First-principles data

compound & space group & case & experiment & theory & remark & highest zone-center phonon [cm⁻¹] \\
\hline
GaIn$_2$YO$_6$ & R3 & - & - & SevenNet-0 (machine-learned potential) & without LO-TO splitting & 580 \\
TaNbMo2 & C2/m & - & - & PET-OMat-S (machine-learned potential) & without LO-TO splitting & 236 \\
spinel Y2CdS4 & Fd-3m & +3% biaxial strain in the (001) plane & - & PBEsol & without LO-TO splitting & 320 \\
Ru$_2$PbBaO$_6$ & Imm2 & - & - & MACE-MPA-0 (machine-learned potential) & without LO-TO splitting & 540 \\
lithium tantalate (LiTaO$_3$) & Cmcm & - & - & PBE & without LO-TO splitting & 860 \\
zinc-blende ZnTe & - & +1.2% biaxial strain in the (001) plane & unstrained ZnTe (zinc blende, F-43m): highest zone-centre phonon = 177 cm⁻¹ (single crystal, 300 K, off-resonance Raman) & Stillinger-Weber (force field) & without LO-TO splitting & 278 \\
Mo$_2$S$_3$Se & P3m1 & -1.5% uniaxial strain along [1-100] & - & MACE-MPA-0+D3(BJ) (machine-learned potential) & without LO-TO splitting & 484 \\
tetragonal strontium zirconate & - & - & - & MACE-MPA-0 (machine-learned potential) & without LO-TO splitting & 763 \\
zinc-blende CdTe & F-43m & -4.5% uniaxial strain along [111], other dimensions held & unstrained CdTe (F-43m): highest zone-centre phonon = 141 cm⁻¹ (Raman scattering) & Stillinger-Weber (force field) & without LO-TO splitting & 176 \\
FeAu3 & Pm-3m & - & - & PBE & not the ground state; without LO-TO splitting & 152 \\
GePb$_4$C$_4$Sn & Imm2 & - & - & MACE-MPA-0 (machine-learned potential) & without LO-TO splitting & 428 \\
TiZrN2 & P-6m2 & - & - & PET-OMAD-S (machine-learned potential) & without LO-TO splitting & 671 \\
Cd$_5$PbSeTe$_5$ & P3m1 & - & - & MACE-MPA-0 (machine-learned potential) & without LO-TO splitting & 157 \\
MoWSTe$_3$ & P3m1 & +2% biaxial strain in the (0001) plane & - & rev-vdW-DF2 & doubtful: the k-mesh, or the interpolation on it, may be too coarse; without LO-TO splitting & 360 \\
B2 ruthenium aluminide & Pm-3m & on the lattice of RuGa & - & PBE & without LO-TO splitting & 294 \\
Ni$_2$Ta & I4/mmm & +0.75% biaxial strain in the (100) plane & - & MACE-MPA-0 (machine-learned potential) & without LO-TO splitting & 210 \\
SnSeTe & - & two-dimensional structure, +3.6% biaxial strain in its plane & - & PBEsol & without LO-TO splitting & 208 \\
fluorite-type nickel disilicide & - & -3% uniaxial strain along [110], other dimensions held & - & PET-MAD-S 1.6 (machine-learned potential) & without LO-TO splitting & 369 \\
RbN$_2$ & I4/mmm & +0.75% biaxial strain in the (100) plane & - & r2SCAN & without LO-TO splitting & 1999 \\
3C-silicon carbide & - & - & highest zone-centre phonon = 797.5 cm⁻¹ (3C (zinc blende), 292 K, FTIR reflectance) & MACE-MPA-0+D3(BJ) (machine-learned potential) & without LO-TO splitting & 762 \\
Pb2SnGeF8 & P4mm & - & - & rVV10 & without LO-TO splitting & 479 \\
InCuBaH$_6$ & F-43m & - & - & PET-OMat-S (machine-learned potential) & without LO-TO splitting & 985 \\
SnSiO$_4$ & Cmmm & - & - & PBEsol & without LO-TO splitting & 826 \\
zirconium titanate (ZrTiO$_4$) & I-4m2 & +2% biaxial strain in the (001) plane & unstrained ZrTiO4 (alloy, Pbcn): highest zone-centre phonon = 799 cm⁻¹ (Raman spectroscopy) & PBE & without LO-TO splitting & 592 \\